DFT results

Q: What does B3LYP give for D03 Fe3Ga?
A: The spin moment of Fe is 3.07 μB.
Experimentally, it has an ordered moment of 1.5 μB (for Fe, 298 K, site A).

Q: What does optB86b-vdW give for C15 GdAl2?
A: The volume is 20.4 Å³ per atom.

Task: estimate the B3LYP result for BeAlSiO4(OH) in P21/c.
Answer: computed band gap 7.77 eV

Task: estimate the RPA result for stibnite Sb2S3 in Pnma (on the r2SCAN+rVV10 structure).
Answer: cohesive energy 3.04 eV per atom
Experiment gives Sb2S3 (Pnma) a cohesive energy of 3.12 eV per atom (heats of formation).

Q: What does PBEsol-1/2 give for Li2In2GeS6 in Cc, no. 9 (on the r2SCAN structure)?
A: The computed band gap is 3.12 eV.
When it is measured, the band gap is 3.45 eV (powder).

Q: What does vdW-DF3-opt2 give for chalcocyanite (CuSO4)?
A: The computed band gap is 0.39 eV.

Q: What does DFT (LDA) give for 1T-ZrSe2 in P-3m1, no. 164 (remark: without LO-TO splitting)?
A: The highest zone-center phonon is 251 cm⁻¹.

Q: What does rVV10 give for spinel FeCr2S4 in Fd-3m?
A: The lattice constant a is 9.948 Å.
In the lab, it shows a = 9.998 Å (spinel).

Task: estimate the BEEF-vdW result for La2S3 in Pnma.
Answer: volume 25.5 Å³ per atom
As measured, it has a volume of 25.78 Å³/atom (diffraction).

Task: estimate the PBE0 result for spinel CdFe2O4 in Fd-3m.
Answer: computed band gap 4.17 eV
When CdFe2O4 (Fd-3m) is measured, the band gap is 2.3 eV (n-type).

Q: What does DFT-PBEsol give for cubic LiI?
A: The bulk modulus is 23 GPa.
In the lab, LiI (Fm-3m) shows a bulk modulus of 18.83 GPa (rock salt, single crystal, from stiffness constants).

Q: What does PBE0 give for TlBiTe2 in R-3m?
A: The lattice constant a is 4.538 Å and the lattice constant c is 23.937 Å.
In the lab, it shows a = 4.526, c = 23.116 Å (CsCl2I type).

Q: What does DFT-PBEsol give for monoclinic SmNbO4 (remark: 4f levels left out)?
A: The computed band gap is 3.57 eV.
When it is measured, the band gap is 4.95 eV (monoclinic fergusonite, powder, UV-vis diffuse reflectance).

Q: What does G₀W₀@r2SCAN give for zinc-blende SiC (on the r2SCAN structure)?
A: The computed band gap is 2.57 eV.
Measurements on SiC (F-43m) find a band gap of 2.3 eV (3C, indirect).

Task: estimate the RPBE, Reuss's bound, as under hydrostatic pressure result for orthorhombic KCN in Pmmn, no. 59.
Answer: bulk modulus 12 GPa
When KCN (cubic, Fm-3m) is measured, the bulk modulus is 14.3 GPa (single crystal, 298 K, derived from single-crystal elastic constants).

Task: estimate the RPBE result for filled skutterudite CeRu4Sb12.
Answer: bulk modulus 88 GPa
As measured, it has a bulk modulus of 96.6 GPa (filled skutterudite, single crystal, 4.2 K, ultrasonic phase comparison).

Task: estimate the optB86b-vdW result for scheelite-type BaMoO4 in I41/a (remark: without LO-TO splitting).
Answer: highest zone-center phonon 879 cm⁻¹
Experimentally, it has a highest zone-centre phonon of 892 cm⁻¹ (spontaneous Raman).

Task: estimate the DFT-PBEsol result for delafossite AgInO2 in R-3m.
Answer: volume 14.6 Å³ per atom
Measurements on it find a volume of 14.63 Å³/atom (diffraction).

Task: estimate the PBE+D3 result for NaCl-type LiH (remark: of the electrons alone, at long wavelengths).
Answer: refractive index 2.14 and birefringence 0.000
In the lab, it shows a refractive index of 1.9847 (at 589.2 nm, 298 K, prism refraction).

Task: estimate the PBE0 result for rock-salt EuO.
Answer: formation energy -2.76 eV per atom
Experiment gives EuO (Fm-3m) a formation enthalpy of -141.3 kcal/mol (oxygen bomb calorimetry).

Q: What does SCAN give for cubic Mg2Ge?
A: The isotropic shear modulus is 50.2 GPa, the isotropic Young's modulus is 116 GPa, the isotropic Poisson's ratio is 0.160, the elastic constant C11 is 125 GPa, the elastic constant C12 is 22.8 GPa and the elastic constant C13 is 22.8 GPa.
In the lab, it shows a shear modulus of 46.9 GPa (single crystal, isotropic average of measured single-crystal elastic constants), a C11 of 117.9 GPa (sound velocities) and a C12 of 23 GPa (single crystal, 298 K, adiabatic).

Task: estimate the LAK result for KB6 in Pm-3m.
Answer: volume 10.8 Å³ per atom

Q: What does DFT (LDA) give for gamma-CuBr in F-43m?
A: The volume is 20.8 Å³ per atom.
Experiment gives it a volume of 23.09 Å³/atom (diffraction).

Q: What does revPBE+D3 give for 1T-CrTe2 in P-3m1 (remark: D3 may have made this false)?
A: The longitudinal speed of sound is 3.55 km/s, the transverse speed of sound is 1.97 km/s and the Debye temperature is 224 K.

Q: What does DFT-PBEsol give for defect chalcopyrite HgIn2Te4?
A: The lattice constant a is 6.249 Å and the lattice constant c is 12.347 Å.
When it is measured, a = 6.186, c = 12.37 Å (defect chalcopyrite (uncertain), 298 K).

Task: estimate the G₀W₀@r2SCAN, plus r2SCAN's shift by spin-orbit coupling result for BiPS4 in Ibca (on the r2SCAN+rVV10 structure).
Answer: computed band gap 2.11 eV

Task: estimate the HSEsol result for KEuPSe4 in P21/m.
Answer: lattice constant a 6.838 Å, lattice constant b 6.962 Å, lattice constant c 8.997 Å and cell angle β 107.19 degrees
In the lab, it shows a = 6.847, b = 6.952, c = 9.044 Å (crystal structure refinement, on the paper's own axes).

Task: estimate the PBE0 result for orthorhombic Ca2Ge (on the r2SCAN structure).
Answer: computed least direct gap 1.32 eV

Q: What does r2SCAN0 give for cerussite (PbCO3) in Pnma, no. 62?
A: The lattice constant a is 6.083 Å, the lattice constant b is 5.164 Å and the lattice constant c is 8.501 Å.
Experiment gives it a = 6.147, b = 5.183, c = 8.499 Å (diffraction, on the paper's own axes).

Task: estimate the vdW-DF3-opt2 result for KFeO2 in Pbca, no. 61.
Answer: volume 15.2 Å³ per atom
When it is measured, the volume is 15.55 Å³/atom (diffraction).

Task: estimate the BLYP result for TiRh in P4/mmm, no. 123.
Answer: lattice constant a 3.002 Å and lattice constant c 3.456 Å
In the lab, TiRh (P4/mmm) shows a = 4.173 Å (CuAu type).

Task: estimate the r2SCAN+D4 result for cubic spinel CdCr2O4 (remark: the highest of several; with HSE06's ε∞).
Answer: LO phonon at Γ 694 cm⁻¹